Computed values

Formula & Space group & System & Theory & Remark & Result & expt. \\
\hline
In$_{4}$SbAs$_{3}$ & P-43m, no. 215 & - & PBE+D3 & - & bulk modulus B 49 GPa & - \\
SiO2 & I41/amd & - & r2SCAN & doubtful: it includes the strain energy of another functional's geometry & E$_{form}$ -2.8 eV per atom & SiO2 (phase not stated): formation enthalpy -910 kJ/mol (298 K) \\
AlB$_{3}$N$_{3}$Sb & Pmm2, no. 25 & - & PBE+D3(BJ) & - & DOS within ~0.2 eV of E$_{F}$ 0.110 states/eV per atom & - \\
VCr$_{7}$N$_{8}$ & P3m1, no. 156 & - & SevenNet-0 (machine-learned potential) & doubtful & E$_{form}$ -0.6 eV per atom & - \\
BaCdAlSi2 & P3m1 & - & MACE-MPA-0 (machine-learned potential) & - & minimum optical phonon frequency ω$_{min}$ at the Γ point (imaginary modes negative) 66.97 1/cm & - \\
diamond cubic Si & Fd-3m & - & PBE & - & mean atomic volume 20 A^3/atom & volume 20.02 Å³/atom (diffraction) \\
AgAu$_{5}$Sn$_{2}$ & Pm, no. 6 & fixed AgCu$_{5}$Sn$_{2}$ cell & LDA & - & DOS within ~0.2 eV of E$_{F}$ 0.236 states/eV per atom & - \\
In$_{3}$GaTe$_{2}$Se$_{2}$ & P3m1, no. 156 & uniaxial strain ∥ [1-100]: -4.5%, transverse dimensions constant & r²SCAN+rVV10 & - & energy relative to the unstrained structure 14.44 meV atom⁻¹; uniaxial tensile stress (negative in compression) -3.395 GPa & - \\